Calculated properties

monoclinic As$_2$W (C2/m) was studied in AM05, where its average DOS within approximately ±0.4 eV of the Fermi level equals 0.421 states/eV per atom.
Si substituting for Sb in AgCdSb (F-43m) (1 in 8) was studied in PBEsol, where its average DOS within approximately ±0.4 eV of the Fermi level equals 0.342 states/eV per atom.
Within PBEsol, rhombohedral MoNaOS(11-20) (R3m) (6.1 Å film) is found to have an average nearest-neighbour interatomic distance of 2.148 angstrom, a geometric slab thickness excluding atomic radii of 5.485 angstrom and a smallest interatomic separation of 1.958 angstrom.
Hf2ZrTi2N5 (Imm2) was studied in LDA, where its average DOS within approximately ±0.4 eV of the Fermi level equals 0.352 states/eV per atom.
The (101) surface of NiIn2 (I4/mcm) (10.5 Å film) was studied in r2SCAN (remark: doubtful: it includes the strain energy of another functional's geometry), where its surface energy γ equals 0.8 J m⁻².
monoclinic O$_5$TaV(010) (P2$_1$/m) (7.5 Å film) was studied in r2SCAN, where its IP equals 7.0 eV.
Within PET-MAD-S 1.6 (machine-learned potential), monoclinic As$_2$NbP$_2$Ta (Cm) is found to have a formation energy of -0.6 eV atom⁻¹.
B20 MnSi (P213) was studied in PET-OMat-S (machine-learned potential), where its volume equals 12 Å³ per atom. When MnSi (P213) is measured, the volume is 11.82 Å³/atom (diffraction).
Within PET-OMAD-S (machine-learned potential), a Pb$_{\mathrm{Ge}}$ center (next to 2 Ge, 2 Ni and 4 Pd) in monoclinic GeNiPdSi (Pm) (1 in 8) is found to have a ΔE$_{sub}$ of 1.2 eV.
Within r2SCAN, an As$_{\mathrm{Sn}}$ center in monoclinic AuSn$_4$ (C2/c) (1 in 24) (remark: doubtful: this method may have relaxed the cell to another structure than the given one) is found to have a ΔE$_{sub}$ of 0.2 eV.
A neutral V$_{\mathrm{Zn}}$ center (site 4 of 5) in monoclinic ordered ZnS$_{0.6}$Se$_{0.4}$ (Cm) (30-atom cell) was studied in r2SCAN (remark: doubtful: the moment doesn't fit the electron count, so bands are partly filled on this k-mesh), where its calculated largest gap near E$_F$ equals 2.199 eV and its calculated gap between the highest occupied and lowest unoccupied levels equals 0.000 eV.
Within r2SCAN, triclinic BaFe$_2$O$_8$P$_2$(100) (P-1) (4.0 Å film) is found to have a max. atomic spin moment m$_s$ of 3.573 μB.
A neutral V$_{\mathrm{Si}}$ center (site 3 of 3) in rhombohedral ordered Ge$_{0.7}$Si$_{0.3}$ (R3m) (30-atom cell, Ge-rich) was studied in PBE, where its energy of formation equals 2.5 eV.
monoclinic ordered Hf$_{0.5}$Zr$_{0.5}$S$_2$ (C2/m) was studied in CHGNet 0.3.0+D3(BJ) (machine-learned potential), where its volume equals 22 Å³ per atom.
rhombohedral CGe$_7$Si$_7$Sn (R3m) was studied in MACE-MPA-0 (machine-learned potential), where its formation energy equals 0.1 eV atom⁻¹.
Within PW91, beta-AlNi(110) (10.1 Å film) is found to have an average DOS within approximately ±0.2 eV of the Fermi level of 0.493 states/eV per atom.
orthorhombic ordered In$_{0.8}$Ga$_{0.2}$P(100) (Imm2) (6.1 Å film) was studied in PBE, where its IP equals 5.1 eV.
A neutral V$_{\mathrm{Se}}$ center (next to 1 Hf and 2 Zr) in monoclinic Hf$_2$Se$_6$Zr (C2/m) (27-atom cell) was studied in r2SCAN+D3(BJ), where its mean radial shift ⟨Δr⟩ of the defect's first neighbours (negative if inward) equals 0.337 angstrom and its maximum host-atom displacement Δr$_{max}$ equals 0.356 angstrom.
orthorhombic ordered Sn$_{0.5}$Si$_{0.5}$(100) (Pmma) (8.4 Å film, hydrogen-capped) was studied in LDA, where its IP equals 4.6 eV.
Within r2SCAN, a neutral C interstitial in Si4Ge3C (P-43m) (32-atom cell) is found to have an average DOS within approximately ±0.4 eV of the Fermi level of 0.189 states/eV per atom.
monoclinic ordered Al$_{0.25}$Ga$_{0.75}$N (Cm) was studied in MS2, where its calculated energy gap equals 2.5 eV. Experimentally, Al0.25Ga0.75N (alloy, amorphous) has an optical gap of 4.1 eV (film, from transmission cutoff near 300 nm, UV-visible transmission).
The (110) surface of rock-salt HfN (Fm-3m) (19.3 Å film) was studied in MACE-MPA-0 (machine-learned potential), where its surface energy γ equals 2.4 J m⁻².
rhombohedral CoPtSi$_4$(11-20) (R-3m) (7.8 Å film) was studied in PBE, where its surface energy γ equals 1.3 J m⁻².
Within CHGNet 0.3.0 (machine-learned potential), orthorhombic As$_2$CoNi(001) (Pnnm) (9.1 Å film) is found to have a surface energy γ of 0.8 J m⁻².